Simulation summary

When NaLuTe2 (R-3m) is calculated with PET-OMAD-S+D3(BJ) (machine-learned potential), the cell volume per atom is 28 Å3/atom.
We ran r2SCAN on B5N3As2 (Cm) and found that its cell volume per atom is 9 Å3/atom.
As measured, KErO2 (R-3m) has a volume of 15.78 Å³/atom (diffraction). We ran PBEsol on KErO2 (R-3m) (remark: doubtful: the cells may be in different spin or electronic states, so their differences needn't come from the stated change) and found that its cell volume per atom is 16 Å3/atom.
When W4Nb3ReSn4 (Amm2) is calculated with PET-OMat-S (machine-learned potential), the cell volume per atom is 20 Å3/atom.
We ran HSEsol on Zr3Bi2P (Cmcm) and found that its cell volume per atom is 22 Å3/atom.
When VTaS4 (P2/c) is calculated with r2SCAN, the cell volume per atom is 18 Å3/atom.
When FeHf2Si2 (Immm) is calculated with HSE06, the cell volume per atom is 15 Å3/atom.
When CrSO4 (C2/c) is calculated with mBEEF, the cell volume per atom is 14 Å3/atom.